Computed values

## VTi2Hf2N5 (No. 160)
SevenNet-0 (machine-learned potential) results
energy of formation: -1.59 eV per atom

## YCo6Ge6 (P6/mmm)
DFT-LDA results
energy of formation: -0.44 eV per atom

## Mn3Fe4Co (C2/m), +2% uniaxial strain along [100]
DFT-LDA results
net moment: 1.65 μB per atom

## BiP3Se2Te4 (No. 44)
PW91 results
remark: doubtful: it includes the strain energy of another functional's geometry
energy of formation: 0.19 eV per atom

## zinc-blende gallium(III) phosphide (No. 216)
GFN1-xTB (tight binding) results
volume: 22.5 Å³ per atom
experiment: volume = 20.24 Å³/atom (diffraction)

## VMoSe4 (No. 187)
rSCAN results
remark: doubtful: so small a gap may close between the k-points
calculated band gap: 0.09 eV

## ZrMo2O8 (zirconium(IV) molybdate), nanosheet, uniaxial ΔL/L_0 = +3.2% along the in-plane direction orthogonal to a shortest lattice vector
PBE+U results
electron affinity: 5.34 eV

## AlGaN2 (No. 156)
DFT (PBE) results
static permittivity: 9.7

## RbH8InN4 (P4/n), +0.75% biaxial strain in the (001) plane
DFT (PBEsol) results
volume: 11.3 Å³ per atom

## HgZnSTe (No. 160)
Stillinger-Weber (force field) results
remark: without LO-TO splitting
top optical phonon: 400 cm⁻¹

## Sc2GeSiO7 (No. 8), +0.8% (010) biaxial strain
DFT (PBE) results
longest distance from Si to its first shell of neighbours: 1.667 Å
strain normal to the (010) plane: -0.851 %

## Ti3NbSi8 (No. 25), +2% uniaxial deformation along [100]
DFT (PBEsol) results
energy relative to the unstrained cell: 3.735 meV/atom
uniaxial stress, positive in tension: 4.436 GPa

## sinoite (disilicon dinitride oxide)
HSEsol results
calculated band gap: 6.47 eV

## rock-salt SnSe (Fm-3m)
r²SCAN+SOC results
calculated smallest direct gap: 0.203 eV
experiment: SnSe (Pnma): smallest direct gap = 1.3 eV

## Sc3InO6 (No. 6), external pressure of 2 GPa
DFT (r2SCAN) results
remark: doubtful
hole mass (harmonic mean over directions): 1.372 m_e

## B2 CuZr, +1.5% (001) biaxial strain, out-of-plane dimension fixed
DFT (r2SCAN) results
density of states within about 0.2 eV of the Fermi level: 1.431 states/eV per atom
mean Fermi velocity: 2.802 10⁵ m/s
energy relative to the unstrained cell: 5.679 meV/atom
mean in-plane stress, positive in tension: 3.586 GPa

## MoTaO4 (No. 113)
DFT (PBEsol) results
volume: 11.3 Å³ per atom

## AlGaO3 (No. 8), -2.25% (100) biaxial strain
PBE0@PBE results
calculated smallest direct gap: 5.967 eV
experiment: AlGaO3 (alloy, R-3c): band gap = 6.45 eV (film, XPS energy-loss onset)

## Pb4SSe3 (No. 25)
r²SCAN+rVV10 results
remark: doubtful
hole mass (harmonic mean over directions): 0.128 m_e

## SiGa (No. 119)
MACE-MPA-0 (machine-learned potential) results
volume: 16.8 Å³ per atom

## Cd2TeS (No. 123)
DFT-LDA results
density of states within about 0.2 eV of the Fermi level: 0.257 states/eV per atom
mean Fermi velocity: 5.405 10⁵ m/s

## Ni2LuSi2 (No. 139), -3% (001) biaxial strain
optB88-vdW results
remark: without LO-TO splitting
top optical phonon: 426 cm⁻¹

## PtCu3Al8 (C222), -1% biaxial strain in the (100) plane
EAM (force field) results
volume: 15.9 Å³ per atom

## TiRuBi2O6 (No. 123)
DFT (PBE) results
net moment: 0.04 μB per atom

## Sn2Ag5Pd (No. 25)
RPBE results
density of states within about 0.2 eV of the Fermi level: 0.295 states/eV per atom

## Fe3Rb2O4 (No. 15)
PBE+U results
volume: 16.5 Å³ per atom

## PbSiCSn (No. 25), with the lattice vectors of GeSiCSn
DFT (PBE) results
density of states within about 0.2 eV of the Fermi level: 0.271 states/eV per atom

## NiHfSi (No. 216)
PET-OMat-S (machine-learned potential) results
shear modulus (Hill average): 94.20 GPa
Young's modulus (Hill average): 236.1 GPa
elastic constant C11: 293.3 GPa
elastic constant C12: 92.72 GPa
elastic constant C44: 90.35 GPa
Poisson's ratio (Hill average): 0.253

## PrB6 (Pm-3m)
DFT (PBEsol) results
lattice constant a: 4.101 Å
density: 4.954 g/cm³
mean distance to the nearest neighbour: 1.830 Å
experiment: a = 4.13 Å (cubic, X-ray diffraction), density = 4.85 g/cm³ (cubic, CsCl type)

## CuInTe2 (copper indium ditelluride) (No. 123)
DFT (PBE) results
bulk modulus: 53 GPa
experiment: CuInTe2 (I-42d): bulk modulus = 36 GPa

## beta-Si3N4 (P63/m), started as P63/m
HSE06@PBE results
calculated band gap: 5.79 eV
experiment: Si3N4 (amorphous): band gap = 5.0 eV (approximate value)

## CaMnO2 (C2/m)
DFT-LDA results
largest spin moment on one atom: 4.322 μB